DFT results

According to r2SCAN, SiSn in R-3m, #166 has an elastic constant C13 of 35.62 GPa, an elastic constant C33 of 129.0 GPa, an elastic constant C44 of 30.34 GPa, a Poisson's ratio (Hill average) of 0.285, a Vickers hardness (empirical estimate) of 4.253 GPa and a longitudinal speed of sound in a polycrystal of 4.565 km/s.

According to PBE+D3(BJ), PtPb2 in I4/mmm has an elastic constant C13 of 42.22 GPa, an elastic constant C33 of 67.70 GPa, an elastic constant C44 of 6.10 GPa, a Poisson's ratio (Hill average) of 0.406, a longitudinal speed of sound in a polycrystal of 2.267 km/s and a transverse speed of sound in a polycrystal of 0.903 km/s.

At the PBE level, PbCaO₂ in P-6m2, #187 shows an elastic constant C13 of 43.58 GPa, an elastic constant C33 of 229.0 GPa and an elastic constant C44 of 24.98 GPa.

At the vdW-DF-C09 level, WRh in P-6m2, #187 shows an elastic constant C13 of 200.1 GPa, an elastic constant C33 of 584.2 GPa, an elastic constant C44 of 142.0 GPa, a Poisson's ratio (Hill average) of 0.338, a longitudinal speed of sound in a polycrystal of 5.391 km/s and a transverse speed of sound in a polycrystal of 2.670 km/s.

At the vdW-DF2 level, delta′-niobium nitride shows an elastic constant C13 of 122.9 GPa, an elastic constant C33 of 535.6 GPa, an elastic constant C44 of 155.7 GPa, a Poisson's ratio (Hill average) of 0.240, a longitudinal speed of sound in a polycrystal of 7.906 km/s and a transverse speed of sound in a polycrystal of 4.626 km/s. Experimentally, NbN (hexagonal epsilon-NbN, P63/mmc) has a Poisson's ratio of 0.272 (ceramic, 300 K, ultrasonic interferometry), a longitudinal speed of sound of 8.77 km/s (ceramic, 300 K, ultrasonic interferometry) and a transverse speed of sound of 4.91 km/s (ceramic, 300 K, ultrasonic interferometry).

At the r2SCAN level, HfNbC₂ in P4/mmm, #123 shows an elastic constant C13 of 116.4 GPa, an elastic constant C33 of 632.5 GPa, an elastic constant C44 of 194.2 GPa, a Poisson's ratio (Hill average) of 0.198, a longitudinal speed of sound in a polycrystal of 7.390 km/s and a transverse speed of sound in a polycrystal of 4.534 km/s.

According to PBE+D3(BJ), In₂SeS in R3m, #160 has an elastic constant C13 of 14.18 GPa, an elastic constant C33 of 34.81 GPa, an elastic constant C44 of 10.48 GPa and a Poisson's ratio (Hill average) of 0.270.

According to PBE, RhNiAl₂ in P4/mmm, #123 has an elastic constant C13 of 148.6 GPa, an elastic constant C33 of 225.5 GPa, an elastic constant C44 of 112.0 GPa, a Drude plasma energy (mean over directions) of 5.198 eV, a Drude plasma energy (in the basal plane) of 5.232 eV and a Drude plasma energy (along c) of 5.131 eV.

At the PBE level, Mg₂ZnSTe₂ in P3m1, #156 shows an elastic constant C13 of 26.86 GPa, an elastic constant C33 of 79.87 GPa, an elastic constant C44 of 11.60 GPa, a Poisson's ratio (Hill average) of 0.348, a longitudinal speed of sound in a polycrystal of 3.874 km/s and a transverse speed of sound in a polycrystal of 1.868 km/s.

According to PBEsol+D3(BJ)-ATM, CaMg₂Bi₂ in P-3m1, #164 has an elastic constant C13 of 24.39 GPa, an elastic constant C33 of 67.65 GPa, an elastic constant C44 of 30.00 GPa, a Poisson's ratio (Hill average) of 0.243, a longitudinal speed of sound in a polycrystal of 3.593 km/s and a transverse speed of sound in a polycrystal of 2.093 km/s.

At the PBEsol level, niobium carbide in P-6m2, #187 shows an elastic constant C13 of 145.4 GPa, an elastic constant C33 of 719.8 GPa, an elastic constant C44 of 46.28 GPa, a Drude plasma energy (mean over directions) of 5.499 eV, a Drude plasma energy (in the basal plane) of 5.641 eV and a Drude plasma energy (along c) of 5.205 eV.

At the PBEsol level, SrGa2 in P6/mmm shows an elastic constant C13 of 20.87 GPa, an elastic constant C33 of 67.83 GPa, an elastic constant C44 of 28.87 GPa, a Poisson's ratio (Hill average) of 0.207, a longitudinal speed of sound in a polycrystal of 4.297 km/s and a transverse speed of sound in a polycrystal of 2.611 km/s.

At the RPBE level, PtAu in R-3m, #166 shows an elastic constant C13 of 129.6 GPa, an elastic constant C33 of 271.9 GPa, an elastic constant C44 of 27.99 GPa, a Poisson's ratio (Hill average) of 0.382, a longitudinal speed of sound in a polycrystal of 3.567 km/s and a transverse speed of sound in a polycrystal of 1.561 km/s.

According to PBE+D3(BJ), Al₂SbAs in P3m1, #156 has an elastic constant C13 of 30.52 GPa, an elastic constant C33 of 129.7 GPa, an elastic constant C44 of 25.98 GPa, a Poisson's ratio (Hill average) of 0.275, a Vickers hardness (empirical estimate) of 4.907 GPa and a longitudinal speed of sound in a polycrystal of 5.100 km/s.

According to PBEsol, KTlBr2 in P-3m1 has an elastic constant C13 of 14.50 GPa, an elastic constant C33 of 31.41 GPa, an elastic constant C44 of 12.29 GPa, a Poisson's ratio (Hill average) of 0.328, a longitudinal speed of sound in a polycrystal of 2.399 km/s and a transverse speed of sound in a polycrystal of 1.214 km/s.

According to PBEsol, MgCd₂ZnS₄ in P3m1, #156 has an elastic constant C13 of 44.71 GPa, an elastic constant C33 of 111.1 GPa, an elastic constant C44 of 16.13 GPa, a Poisson's ratio (Hill average) of 0.360, a longitudinal speed of sound in a polycrystal of 4.705 km/s and a transverse speed of sound in a polycrystal of 2.199 km/s.

According to PBE, Au6CdZrSe6 in R3 has an elastic constant C13 of 20.64 GPa, an elastic constant C33 of 49.47 GPa, an elastic constant C44 of 13.90 GPa, a Poisson's ratio (Hill average) of 0.323, a longitudinal speed of sound in a polycrystal of 2.020 km/s and a transverse speed of sound in a polycrystal of 1.032 km/s.

According to PBEsol, RuCuAl₂ in P4/mmm, #123 has an elastic constant C13 of 125.4 GPa, an elastic constant C33 of 250.5 GPa, an elastic constant C44 of 108.8 GPa, a Poisson's ratio (Hill average) of 0.274, a longitudinal speed of sound in a polycrystal of 6.486 km/s and a transverse speed of sound in a polycrystal of 3.617 km/s.

According to PBE, Li₆BiAs in P4/mmm, #123 has an elastic constant C13 of 25.26 GPa, an elastic constant C33 of 47.67 GPa, an elastic constant C44 of 45.66 GPa, a Poisson's ratio (Hill average) of 0.187, a longitudinal speed of sound in a polycrystal of 4.078 km/s and a transverse speed of sound in a polycrystal of 2.531 km/s.

According to PBE, WP in P-6m2 has an elastic constant C13 of 171.1 GPa, an elastic constant C33 of 522.4 GPa, an elastic constant C44 of 178.7 GPa, a Poisson's ratio (Hill average) of 0.251, a longitudinal speed of sound in a polycrystal of 5.958 km/s and a transverse speed of sound in a polycrystal of 3.433 km/s.

At the PBE+D3(BJ) level, ScSbSe₂Te in R3m, #160 shows an elastic constant C13 of 19.15 GPa, an elastic constant C33 of 52.73 GPa, an elastic constant C44 of 19.94 GPa and a Poisson's ratio (Hill average) of 0.252.

According to PBE, Sc₂AlN₃ in R3, #146 has an elastic constant C13 of 121.6 GPa, an elastic constant C33 of 127.6 GPa, an elastic constant C44 of 120.9 GPa, a Poisson's ratio (Hill average) of 0.316, a longitudinal speed of sound in a polycrystal of 7.987 km/s and a transverse speed of sound in a polycrystal of 4.145 km/s.

At the PBE level, ZrTiN₂ in P4/mmm, #123 shows an elastic constant C13 of 117.6 GPa, an elastic constant C33 of 552.2 GPa, an elastic constant C44 of 136.9 GPa, a Poisson's ratio (Hill average) of 0.237, a longitudinal speed of sound in a polycrystal of 8.704 km/s and a transverse speed of sound in a polycrystal of 5.113 km/s.

According to PBE, HfZrSi₂ in P4/mmm, #123 has an elastic constant C13 of 37.67 GPa, an elastic constant C33 of 276.9 GPa, an elastic constant C44 of 21.18 GPa, a Poisson's ratio (Hill average) of 0.327, a longitudinal speed of sound in a polycrystal of 5.067 km/s and a transverse speed of sound in a polycrystal of 2.572 km/s.

According to PBEsol, Y₂ScGaN₄ in R3m, #160 has an elastic constant C13 of 97.81 GPa, an elastic constant C33 of 360.9 GPa and an elastic constant C44 of 85.33 GPa.

According to PBE, omega-titanium has an elastic constant C13 of 51.54 GPa, an elastic constant C33 of 248.4 GPa, an elastic constant C44 of 54.28 GPa, a Poisson's ratio (Hill average) of 0.266, a longitudinal speed of sound in a polycrystal of 6.468 km/s and a transverse speed of sound in a polycrystal of 3.651 km/s. Experiment gives it a C13 of 60.8 GPa (300 K, measured polycrystal stiffness), a C33 of 228.4 GPa (300 K, measured polycrystal stiffness) and a C44 of 70.5 GPa (300 K, measured polycrystal stiffness). Experiment gives Ti (P63/mmc) a Poisson's ratio of 0.34 (>99% pure), a longitudinal speed of sound of 6.07 km/s (polycrystal, 295 K) and a transverse speed of sound of 3.1 km/s (iodide titanium crystal bar).

At the PBEsol level, AlB2-type niobium diboride in P6/mmm, #191 shows an elastic constant C13 of 193.1 GPa, an elastic constant C33 of 472.7 GPa, an elastic constant C44 of 237.6 GPa, a Drude plasma energy (mean over directions) of 8.519 eV, a Drude plasma energy (in the basal plane) of 8.368 eV and a Drude plasma energy (along c) of 8.813 eV.

According to PBE+D3, Lu₂AsBi in R-3m, #166 has an elastic constant C13 of 50.36 GPa, an elastic constant C33 of 111.2 GPa, an elastic constant C44 of 60.94 GPa, a Poisson's ratio (Hill average) of 0.239, a longitudinal speed of sound in a polycrystal of 3.524 km/s and a transverse speed of sound in a polycrystal of 2.064 km/s.

According to PBEsol, Cd₂SeTe in P4/mmm, #123 (at 1.5 GPa) has an elastic constant C13 of 41.35 GPa, an elastic constant C33 of 124.5 GPa, an elastic constant C44 of 21.44 GPa, a Poisson's ratio (Hill average) of 0.321, a longitudinal speed of sound in a polycrystal of 3.825 km/s and a transverse speed of sound in a polycrystal of 1.964 km/s.

At the PBE+D3(BJ) level, HgZnS2 in P3m1 shows an elastic constant C13 of 45.67 GPa, an elastic constant C33 of 124.1 GPa, an elastic constant C44 of 18.28 GPa, a Poisson's ratio (Hill average) of 0.352, a longitudinal speed of sound in a polycrystal of 3.869 km/s and a transverse speed of sound in a polycrystal of 1.850 km/s.

According to PBEsol, Sc₂GaAlO₆ in P-6m2, #187 has an elastic constant C13 of 144.4 GPa, an elastic constant C33 of 296.2 GPa and an elastic constant C44 of 118.2 GPa.

At the rev-vdW-DF2 level, Ni2SSe in P4mm shows an elastic constant C13 of 22.41 GPa, an elastic constant C33 of 44.34 GPa, an elastic constant C44 of 10.60 GPa and a Poisson's ratio (Hill average) of 0.325.